At the DFT (r2SCAN) level, RbO₄I (#216) shows a computed minimum direct band gap of 2.962 eV. At the EAM (force field) level, Fe₂CoNi (#156) shows an elastic stiffness c44 of 39.10 GPa, a ν (Hill average) of 0.362, a polycrystalline longitudinal elastic wave velocity vl of 4.806 km/s, an aggregate shear-wave velocity VS of 2.232 km/s and an elastic Debye temperature θD of 333.1 K. In experiments on CdSO4 (Pmn21), the volume is 12.12 Å³/atom (diffraction). According to DFT (PBE), alpha-CdSO4 (Pmn21) has a volume of 13 Å3/atom. According to SevenNet-l3i5 (machine-learned potential), MgCuP (#62) (shear strain of +3.6% between the [001] and [010] directions) has a strain energy per atom of 1.998 meV per atom and a τ_shear of 1.200 GPa. According to DFT (PBE), YCd₄SbO₄ (#123) has an isotropic shear modulus μ (Hill approximation) of 25.92 GPa, a Young's modulus (Voigt–Reuss–Hill average) of 69.73 GPa, an elastic stiffness c11 of 111.8 GPa, an elastic stiffness c12 of 82.08 GPa, an elastic stiffness c13 of 47.77 GPa and an elastic stiffness c33 of 104.2 GPa. According to PBE+D3(BJ), Nb₄S₃Se₅ (#156) ((0001) in-plane biaxial strain of +3%) has a volume of 21 Å3/atom. At the DFT (PBEsol) level, Pb₂Si₃CGe₄ (#160) (same cell size and shape as Sn₂Si₃CGe₄) shows an average distance from each atom to its closest neighbor of 2.300 Å and a mean distance d_avg of the 4 nearest atoms from the Pb site of 2.610 Å. According to DFT (PBEsol), GaPt₇ (#225) has a bulk elastic modulus of 270 GPa. At the DFT (r2SCAN) level, Si₈CGe₇ (#5) ((001) in-plane biaxial strain of +0.75%) shows a volume of 20 Å3/atom. At the DFT (PBEsol) level, Fe₂SSe (#11) shows a formation energy from the elements of -0.2 eV atom⁻¹. According to DFT (PBEsol), GaAl₂P₃ (#21) ((010) in-plane biaxial strain of -1%) (remark: doubtful) has a CBM effective mass of 0.34 m_e. Measurements on MgO (Fm-3m) find a band gap of 8.0 eV (probably optical gap). At the DFT (r2SCAN) level, magnesium oxide (MgO) (#216) shows a computed minimum direct band gap of 4.336 eV. Experiment gives SiO2 (amorphous) an electron mass of 0.5 m_e (film, tunnelling effective mass, thermally grown thin oxide, Fowler-Nordheim tunnelling). At the DFT (PBEsol) level, silica (SiO₂) (#15) ([010] axis strained uniaxially by -3%) shows a CBM effective mass of 0.53 m_e. At the PET-MAD-S 1.6 (machine-learned potential) level, InTaO₂S₂ (#65) shows a volume of 17 Å3/atom. In experiments on NiFe (P4/mmm), the volume is 11.49 Å³/atom (diffraction). According to PET-OMat-S (machine-learned potential), NiFe (#99) (Cmm2 starting geometry) has a volume of 11 Å3/atom. According to DFT (PBEsol), In₄Al₂P₃As₃ (#8) has a formation energy from the elements of -0.3 eV atom⁻¹. In experiments on SrSe (Fm-3m), the bulk modulus is 45 GPa. At the DFT-LDA level, rock salt strontium selenide shows a bulk elastic modulus of 50 GPa. According to DFT (r2SCAN), TiCrO₄ (#31) has a magnetic moment per atom of 0.3 μB per atom. At the DFT (r2SCAN) level, Mg3Y2As4 (P-43m) shows a formation energy from the elements of -0.9 eV atom⁻¹. According to MACE-MPA-0 (machine-learned potential), MgZn₂SeTe₂ (#8) (remark: without LO-TO splitting) has an ω_max(Γ) of 277 cm-1. According to Stillinger-Weber (force field), Hg5S3SeTe (Imm2) has a volume of 27 Å3/atom. At the DFT (r2SCAN) level, Ce3Tl (Pm-3m) (+3% biaxial strain in the (001) plane) shows a mean density of states in a window of roughly ±0.2 eV centred on EF of 1.655 states/eV per atom, a mean Fermi speed of 0.958 10⁵ m/s, a spin polarization P close to the Fermi level of 71.21 % and a largest atomic spin magnetic moment of 1.341 μ_B. According to DFT (PBEsol), Ag₃Cu₃SnSb (#25) has a lattice constant a of 4.458 Å, a unit-cell edge length b of 5.793 Å, a unit-cell edge length c of 5.075 Å, a mass density of 9.562 g cm⁻³, an average distance from each atom to its closest neighbor of 2.752 Å and a minimum first-shell coordination distance d_min of Ag of 2.743 Å. At the DFT (PBE) level, a two-dimensional structure of MgCdCl₄ (same cell size and shape as MgZnCl₄) shows a computed minimum direct band gap of 4.255 eV. According to DFT (PBEsol), Mn₂FeSb (#216) (remark: doubtful) has a wavenumber of the lowest-lying optical phonon at the Brillouin zone centre (negative if imaginary) of 206.1 cm-1. At the DFT (PBEsol) level, selenium (Se) (#51) ((100) in-plane biaxial strain of -1.2%) shows a mean density of states in a window of roughly ±0.2 eV centred on EF of 0.471 states/eV per atom, a strain energy per atom of 2.153 meV per atom and a mean biaxial stress (tension positive) of -1.019 GPa. When unstrained SiC (P3m1) is measured, the volume is 10.34 Å³/atom (diffraction). According to PET-OMAD-S (machine-learned potential), 39R-silicon carbide ((0001) in-plane biaxial strain of +4.5%) has a volume of 11 Å3/atom. At the rSCAN level, PbCdS₂ (#156) (same cell size and shape as PbCdSe₂) shows a CBM effective mass of 0.36 m_e. At the PET-OMAD-S (machine-learned potential) level, Mo₆AgPt (#200) shows a bulk elastic modulus of 254 GPa. At the DFT (PBEsol) level, CoPt2NiSi4 (Pm) (-1% uniaxial strain along [001]) shows a lattice constant a of 5.309 Å, a unit-cell edge length b of 3.429 Å, a unit-cell edge length c of 5.774 Å, a mass density of 9.797 g cm⁻³, an average distance from each atom to its closest neighbor of 2.303 Å and a minimum first-shell coordination distance d_min of Pt of 2.365 Å. At the DFT (PBEsol) level, chromium disulfide (CrS₂) (#227) ((001) in-plane biaxial strain of -3%) shows a magnetic moment per atom of 0.7 μB per atom. According to PBE+D4, a two-dimensional structure of antimony sulfide (Sb₂S₃) (uniaxial strain of -0.8% parallel to the shortest primitive vector) has an ionization potential (IP) of 5.7 eV.